Benchmark for Ag6Si2O7 (C2/m)

### Volume
| source | value | notes |
|---|---|---|
| expt. | 14.11 Å³/atom | diffraction |
| MACE-MPA-0 (machine-learned potential) | 15.02 Å³/atom | calculated |
| r²SCAN | 14.21 Å³/atom | calculated |
| PBEsol | 13.9 Å³/atom | calculated |